DFT results

L12 LaPd3 (Pm-3m) | hybrid DFT (HSE06) | density of states within about 0.4 eV of the Fermi energy 0.203 states/eV per atom
monoclinic CoGe4Nb4Pt3 (Pm) | vdW-DF | density of states within about 0.4 eV of the Fermi energy 0.621 states/eV per atom
weberite-type Ag2O7Te2, (001) biaxial strain, ε = -0.75% | DFT (PBEsol) (remark: doubtful: the average over energy may be far from the value at the Fermi level itself, and can even change the other way) | density of states within about 0.4 eV of the Fermi energy 0.329 states/eV per atom
triclinic Al12CoNi (P-1), +2.4% strain along the [001] axis, no transverse cell relaxation | LAK | density of states within about 0.4 eV of the Fermi energy 0.374 states/eV per atom
Zr4TiTaN6 (Amm2) | TM | density of states within about 0.4 eV of the Fermi energy 0.339 states/eV per atom
tetragonal GeNiZr4 (P4/mcc), at 6 GPa | WC+SOC | density of states within about 0.4 eV of the Fermi energy 1.025 states/eV per atom
HfZrTiN3 (Cm) | LAK | density of states within about 0.4 eV of the Fermi energy 0.342 states/eV per atom
tetragonal Al3CoCu8Ti4 (P4/mmm), at 8 GPa | optB86b-vdW | density of states within about 0.4 eV of the Fermi energy 0.785 states/eV per atom | spin polarisation in the vicinity of the Fermi level -11.29 % | largest local magnetic moment (spin contribution) 1.188 Bohr magnetons
monoclinic O6Ta2Ti (C2/m), ordered C2/m structure with 33% unlike-atom pairs | DFT (r2SCAN) | density of states within about 0.4 eV of the Fermi energy 0.328 states/eV per atom | spin polarisation in the vicinity of the Fermi level 37.42 % | largest local magnetic moment (spin contribution) 0.650 Bohr magnetons | E − E(C2/m order, 67% unlike pairs) 5.840 meV/atom
rhombohedral DyPo (R-3m) | DFT (r2SCAN) | density of states within about 0.4 eV of the Fermi energy 2.186 states/eV per atom | largest local magnetic moment (spin contribution) 4.259 Bohr magnetons
orthorhombic HfIn4Rh6Ti (Amm2), (001) biaxial strain, ε = -2% | DFT (PBEsol) | density of states within about 0.4 eV of the Fermi energy 0.506 states/eV per atom | ΔE vs. the undeformed cell 10.72 meV/atom | mean biaxial stress (tension positive) -5.454 GPa
trigonal Ga3Mn2 (P-3m1), ferromagnetically ordered | BEEF-vdW | density of states within about 0.4 eV of the Fermi energy 0.728 states/eV per atom | spin polarisation in the vicinity of the Fermi level 10.51 % | largest local magnetic moment (spin contribution) 1.855 Bohr magnetons
cubic Co8Mn4Ta3V (Pm-3m) | DFT (r2SCAN) | density of states within about 0.4 eV of the Fermi energy 0.467 states/eV per atom | spin polarisation in the vicinity of the Fermi level 72.35 % | largest local magnetic moment (spin contribution) 3.563 Bohr magnetons
NiPtAg4Cu10 (Pm), +3% uniaxial strain along [001], other dimensions held | DFT (PBEsol) | density of states within about 0.4 eV of the Fermi energy 0.411 states/eV per atom | ΔE vs. the undeformed cell 8.595 meV/atom | longitudinal stress in uniaxial tension (+) or compression (−) 6.849 GPa
monoclinic HfNi3P4PdTi2 (Pm) | DFT (PBEsol) | density of states within about 0.4 eV of the Fermi energy 0.378 states/eV per atom
trigonal Al5Ga3N7P (P3m1) | hybrid DFT (HSE06) | density of states within about 0.4 eV of the Fermi energy 0.043 states/eV per atom
LaFeO3 (R-3c), spins parallel | WC | density of states within about 0.4 eV of the Fermi energy 0.515 states/eV per atom | spin polarisation in the vicinity of the Fermi level -60.36 % | largest local magnetic moment (spin contribution) 2.862 Bohr magnetons [experiment: LaFeO3 (Pnma): ordered moment = 4.4 μB (for Fe, 110 K, neutron powder diffraction)]
Hf4CoP (P4/mcc), -2.25% uniaxial strain along [001] | LAK | density of states within about 0.4 eV of the Fermi energy 0.855 states/eV per atom
Cu2Al9 (P21/c) | rSCAN | density of states within about 0.4 eV of the Fermi energy 0.316 states/eV per atom
SnC12Si (R3m) | DFT (r2SCAN) | density of states within about 0.4 eV of the Fermi energy 0.091 states/eV per atom
trigonal F2O6PtSe2 (P-3) | rev-vdW-DF2 | density of states within about 0.4 eV of the Fermi energy 0.473 states/eV per atom
orthorhombic In6NSb5 (Pmm2) | DFT (r2SCAN) | density of states within about 0.4 eV of the Fermi energy 0.122 states/eV per atom
orthorhombic CoPd3 (Pmmn), udud magnetic order | AM05 | density of states within about 0.4 eV of the Fermi energy 1.596 states/eV per atom | largest local magnetic moment (spin contribution) 2.182 Bohr magnetons | energy relative to the state initialized with parallel spins 176.8 meV per Co atom [experiment: CoPd3 (phase not stated): ordered moment = 1.92 μB (for Co, neutron diffraction)]
rhombohedral Al7Ta6 (R-3m), -1% uniaxial strain parallel to [11-20] | DFT (LDA) | density of states within about 0.4 eV of the Fermi energy 0.591 states/eV per atom
cubic AgCo4MnSe8 (F-43m) | DFT (PBEsol) | density of states within about 0.4 eV of the Fermi energy 0.379 states/eV per atom | spin polarisation in the vicinity of the Fermi level 21.55 % | largest local magnetic moment (spin contribution) 3.551 Bohr magnetons
tetragonal Ga10NbNi2TaTi2 (I4/mmm), same cell size and shape as Ti2TaNbNi2Al10 | hybrid DFT (HSE06) | density of states within about 0.4 eV of the Fermi energy 0.504 states/eV per atom
monoclinic S5Se3Sn3W (Cm) | optB88-vdW | density of states within about 0.4 eV of the Fermi energy 0.420 states/eV per atom
tetragonal Mg2Pt9Ru (P4/mmm) | hybrid DFT (HSE06) | density of states within about 0.4 eV of the Fermi energy 0.621 states/eV per atom | Hill shear modulus 91.57 GPa | isotropic Young's modulus in the Voigt–Reuss–Hill (VRH) scheme 242.7 GPa | stiffness matrix element C11 331.3 GPa | stiffness matrix element C12 185.7 GPa | stiffness matrix element C13 181.2 GPa
orthorhombic RhSn2 (Cmce), (010) biaxial strain, ε = -1% | hybrid DFT (HSE06) | density of states within about 0.4 eV of the Fermi energy 0.286 states/eV per atom | ΔE vs. the undeformed cell 2.943 meV/atom | mean biaxial stress (tension positive) -2.261 GPa
orthorhombic CoIrTa (Pmmm) | mTASK | density of states within about 0.4 eV of the Fermi energy 0.517 states/eV per atom
tetragonal Fe3O8Pb2Y (P4/mmm) | DFT (PBEsol) | density of states within about 0.4 eV of the Fermi energy 0.411 states/eV per atom | spin polarisation in the vicinity of the Fermi level -59.43 % | largest local magnetic moment (spin contribution) 3.031 Bohr magnetons
orthorhombic Fe5Ni6Pd (Immm) | WC | density of states within about 0.4 eV of the Fermi energy 0.772 states/eV per atom | spin polarisation in the vicinity of the Fermi level -47.63 % | largest local magnetic moment (spin contribution) 2.750 Bohr magnetons